We ran r2SCAN+rVV10 on MgIn2SnAs4 (I-42m) and found that its relative area of the {001} form in the equilibrium morphology is 0.9 %.
When Cu4Zn3Ga2 (R-3m) is calculated with r2SCAN+rVV10, the magnetic moment per atom is 0.00 μB/atom.
We ran DFT-r2SCAN on Mg7Tm(001) (Cmcm, No. 63) (remark: on (001), next to Tm) and found that its r2SCAN H2* dissociation barrier is 0.07 eV and its transition-state (TS) energy for H2 splitting at the r2SCAN level is -0.14 eV.
When chalcopyrite CdGeAs2(116) (I-42d, No. 122) is calculated with DFT-r2SCAN, the E_surf is 0.62 J/m^2.
We ran DFT-r2SCAN on the (11-21) surface of Sc3ZnGa2 (P-3m1) and found that its E_surf is 1.46 J/m^2.
When Au2BeSiSe4 (I-4, No. 82) is calculated with DFT-HSE06, the calculated smallest valence-to-conduction band separation at the same k-point is 1.36 eV.
We ran r2SCAN+rVV10 on the (001) surface of Na2Pd3O4 (Immm) and found that its E_vac − E_CBM (semilocal DFT) is 1.15 eV and its ionization potential (semilocal DFT) is 1.76 eV.
We ran DFT-r2SCAN on AlGeO3 (P-31m, No. 162) and found that its magnetic moment per atom is 0.00 μB/atom.
When V2Cr2C3 (C2/m) is calculated with DFT-r2SCAN, the density ρ is 5.84 g/cm3, the ΔE vs. competing phases is 37 meV atom⁻¹, the crystal binding energy relative to isolated atoms is 5.91 eV per atom and the N(E_F) is 0.64 per eV per atom.
We ran DFT-PBEsol on Bi2ZnSr (I4/mmm, No. 139) and found that its density ρ is 8.35 g/cm3, its ΔE vs. competing phases is 38 meV atom⁻¹ and its N(E_F) is 0.26 per eV per atom.
We ran DFT-r2SCAN on Ba2Si3O8 (P2_1, No. 4) and found that its depth of the in-gap state of the self-trapped hole is 2.63 eV and its STH binding energy is 1.18 eV.
When Zn16PdDy2 (R3m, No. 160) is calculated with DFT-r2SCAN, the density ρ is 8.38 g/cm3, the ΔE vs. competing phases is 0 meV atom⁻¹ and the N(E_F) is 0.33 per eV per atom.
When Ba2CdB2O6 (C2/m, No. 12) is calculated with DFT-HSE06, the formation energy per atom is -2.55 eV per atom.
When Cu2BaTe2(210) (Pnma, No. 62) is calculated with r2SCAN+rVV10, the E_surf is 0.59 J/m^2.
We ran the study of a defect (r2SCAN, against HSE06's band edges) on Cl at an interstitial site in SnZrO4 (Cmmm, No. 65) and found that its defect formation energy at mid-gap under the most favorable growth conditions is 5.36 eV and its energy to form the interstitial from its elemental reservoir at a mid-gap Fermi level is 4.16 eV.
When Zn4MgSe5 (I-4, No. 82) is calculated with r2SCAN+rVV10, the formation energy per atom is -0.94 eV per atom.
We ran DD-r2SCANH with spin-orbit coupling on KAg2SbS4 (I-42m) and found that its calculated energy band gap is 1.81 eV.
We ran r2SCAN+U on CaFe2P2O8 (P2_1/c, No. 14) and found that its formation energy per atom is -2.51 eV per atom.
We ran a fit to the RPA's screening (on r2SCAN's bands) on AgAsS (Pnma, No. 62) and found that its screening parameter μ is 1.21 Å⁻¹.
We ran the study of a defect (r2SCAN, against HSE06's band edges) on a vanadium-for-Sc substitution in Sc3YO6 (P2_1/m, No. 11) and found that its defect formation energy at mid-gap under the most favorable growth conditions is -0.11 eV.
When Cl at an interstitial site in scheelite-type NbDyO4 is calculated with r2SCAN, against HSE06's band edges (remark: 4f levels left out), the donor ionization energy ΔE_D from the conduction band edge is 3.53 eV, the acceptor transition level relative to the valence band maximum is 1.93 eV and the ionization energy of the deepest defect level, measured from the nearer band edge is 1.93 eV.
When Hf3MgN (Pm-3m, No. 221) is calculated with DFT-r2SCAN, the density ρ is 10.79 g/cm3, the ΔE vs. competing phases is 140 meV atom⁻¹, the crystal binding energy relative to isolated atoms is 5.82 eV per atom and the N(E_F) is 0.55 per eV per atom.
We ran DFT-r2SCAN on Ag3Pd2Li (Cmmm, No. 65) and found that its density ρ is 9.54 g/cm3, its ΔE vs. competing phases is 20 meV atom⁻¹, its crystal binding energy relative to isolated atoms is 3.23 eV per atom and its N(E_F) is 0.27 per eV per atom.
When Co3Nb2Ge (P6_3/mmc, No. 194) is calculated with DFT-r2SCAN, the density ρ is 8.82 g/cm3, the ΔE vs. competing phases is 53 meV atom⁻¹, the crystal binding energy relative to isolated atoms is 5.40 eV per atom and the N(E_F) is 0.63 per eV per atom.
When CaCu2SiSe4 (Pmn21) is calculated with DFT-HSE06, the formation energy per atom is -0.84 eV per atom.
When Ni12LaB6 (Cmc2_1, No. 36) is calculated with DFT-r2SCAN, the average volume per atom is 10.2 Å^3/atom. Measurements on Ni12LaB6 (Cmc21) find a volume of 10.37 Å³/atom (diffraction).
We ran r2SCAN+rVV10 on Cu4S3I (P3m1, No. 156) and found that its formation energy per atom is -0.23 eV per atom.
We ran r2SCAN+rVV10 on Zr5K4O12(10-11) (P-3m1, No. 164) (remark: edges about 0.7 eV higher on a face of like energy) and found that its E_vac − E_CBM (semilocal DFT) is 2.04 eV and its ionization potential (semilocal DFT) is 5.65 eV.
When SnBiTe3 (P-31m, No. 162) is calculated with the study of doping limits (r2SCAN+rVV10, against HSE06's band edges), the lowest Fermi level attainable by p-type doping, referenced to the VBM is -0.33 eV.
When NbTa6 (R-3, No. 148) is calculated with DFT-r2SCAN, the magnetic moment per atom is 0.00 μB/atom.
We ran DFT-r2SCAN on YAsO3 (R3m) and found that its B_0 is 74 GPa.
When VNaO2F2(001) (P2_1, No. 4) is calculated with r2SCAN+rVV10, the E_surf is 0.37 J/m^2.